{"formula": "Rb₂CdZn₂O₄", "sg": "C2/m, #12", "xc": "PBEsol0", "calculated widest DOS gap near the Fermi level EF [eV]": 3.203, "calculated gap between the highest occupied and lowest unoccupied levels [eV]": 3.203}
{"formula": "ordered Si₁.₅Ge₀.₅C", "sg": "C222, #21", "case": "neutral vacant C site (site 2 of 3), 24-atom host supercell", "xc": "PBEsol", "mean radial shift ⟨Δr⟩ of the defect's first neighbours (negative if inward) [Å]": -0.010, "displacement d_max of the most displaced host atom [Å]": 0.374}
{"formula": "CsRbAg₆Te₂S₂", "sg": "Cm, #8", "xc": "HSE06", "incompressibility [GPa]": 9}
{"formula": "Tl3PO4", "sg": "P63", "xc": "PBEsol", "volume [Å^3/atom]": 19.3}
{"formula": "MgCd₆HgTe₈", "sg": "P1, #1", "xc": "r2SCAN", "calculated widest DOS gap near the Fermi level EF [eV]": 1.043, "calculated gap between the highest occupied and lowest unoccupied levels [eV]": 1.043}
{"formula": "LiIO₃", "sg": "P3, #143", "case": "substitutional Co on the Li site, 1 in every 6 substituted", "xc": "PBEsol", "cell spin magnetic moment [Bohr magnetons]": 2, "largest single-site spin moment (m_max) [Bohr magnetons]": 1.845}
{"formula": "MgIr₂Sn₂", "case": "thin (101̄0)-oriented layer, approximately 12 Å thick, indexed in the unit cell of the ordered structure", "xc": "HSE06", "electron work function [eV]": 4.62}
{"formula": "Hf8Sn", "sg": "I4/mmm", "xc": "HISS", "density of electronic states g(E) within roughly 0.2 eV on either side of the Fermi level [states/eV per atom]": 0.565}
{"formula": "SrVZnF₆", "sg": "P312, #149", "xc": "PBEsol", "lowest optical-branch frequency at the BZ center (negative for an imaginary mode) [cm⁻¹]": 91.29}
{"formula": "AgAlO₂", "sg": "I4̄2d, #122", "xc": "MACE-MPA-0 (machine-learned potential)", "volume [Å^3/atom]": 13.2, "experimental value": "AgAlO2 (P63/mmc): volume = 11.09 Å³/atom (diffraction)"}
{"formula": "L12 MgPt₃", "case": "(111) surface plane, 9.0 Å thick layer", "xc": "r²SCAN+SOC", "electron work function [eV]": 4.88}
{"formula": "Mg₃Pd₄Al₂", "sg": "P3̄m1, #164", "xc": "PBEsol", "lowest optical-branch frequency at the BZ center (negative for an imaginary mode) [cm⁻¹]": 76.29}